Al2SbBi (P-4m2) was studied in r2SCAN, where its ω_max(Γ) of the simulation cell equals 330.3 cm-1.

Within vdW-DF-cx, V2PdCu (P4/mmm) is found to have a density of states within about 0.2 eV of the Fermi energy of 1.054 states/eV per atom and an average v_F of 3.217 10⁵ m/s.

Within HSE06, Pb4SiGe3 (P3m1) (ε_biax = -2.25% in the (10-10) plane) is found to have a density of states within about 0.2 eV of the Fermi energy of 0.054 states/eV per atom, a strain-induced change in total energy of 9.662 meV per atom and a mean in-plane normal stress in the tension-positive convention of -2.296 GPa.

Within PBEsol, LaTi5Al4 intermetallic (P4/mmm) (in the LaSc5Al4 lattice) is found to have a density of states within about 0.2 eV of the Fermi energy of 1.422 states/eV per atom, a spin polarization near the Fermi level of 6.95 % and a largest atomic spin magnetic moment of 0.729 Bohr magnetons.

AgGaSTe (I212121) was studied in LDA, where its calculated smallest direct gap equals 0.515 eV.

the indium gallium selenide In5GaSe6 (Cm) was studied in rVV10, where its bulk modulus equals 27 GPa.

the lanthanum scandium sulfide LaSc3S4 (Pm-3m) (ε_biax = +0.75% in the (001) plane) was studied in r2SCAN, where its mass density equals 4.085 g cm⁻³, its ⟨d_NN⟩ equals 2.716 Å, its distance from sulfur to the closest atom in its first coordination shell equals 2.716 Å, its longest S bond length in the first coordination shell equals 2.742 Å and its out-of-plane strain normal to (001) equals -0.187 %.

Within PBEsol, the beryllium gold gallium selenide Be2AuGaSe4 (I-42m) is found to have a V/N of 20.2 A^3/atom.

Within HSE06, ZrNbAl4 intermetallic (F-43m) (ε_biax = -0.5% in the (001) plane) is found to have a calculated bandgap energy of 0.00 eV.

Within r2SCAN, Ca3Ru2Au intermetallic (P4/mmm) is found to have a density of states within about 0.2 eV of the Fermi energy of 0.536 states/eV per atom, a spin polarization near the Fermi level of 3.06 % and a largest atomic spin magnetic moment of 1.241 Bohr magnetons.

BeAg2SiTe4 (I-42m) was studied in PET-OMAD-S (machine-learned potential), where its formation enthalpy equals -0.05 eV per atom.

Within RPA@r2SCAN, BP (R-3m) is found to have a formation enthalpy of -0.41 eV per atom. Experiment gives BP (F-43m) a formation enthalpy of -115 kJ/mol (give or take 0.024, from β-rhombohedral boron and white phosphorus, at 298 K, by fluorine combustion calorimetry).

Within r2SCAN+SOC, hexagonal Pd2Ge (P-62m) (biaxially strained by +3% in the (0001) plane, cell otherwise fixed) is found to have a calculated bandgap energy of 0.00 eV.

Pb6S3SeTe2 (C2/m) was studied in PBEsol (remark: doubtful), where its electron band mass equals 0.12 m₀.

Within r2SCAN+SOC, TaMo (Imma) is found to have a density of states within about 0.2 eV of the Fermi energy of 0.557 states/eV per atom and an average v_F of 6.112 10⁵ m/s.

Within LAK, CsCuCl2 (P4/nmm) (remark: doubtful) is found to have a hole conductivity effective mass (directional harmonic mean) of 2.937 m₀.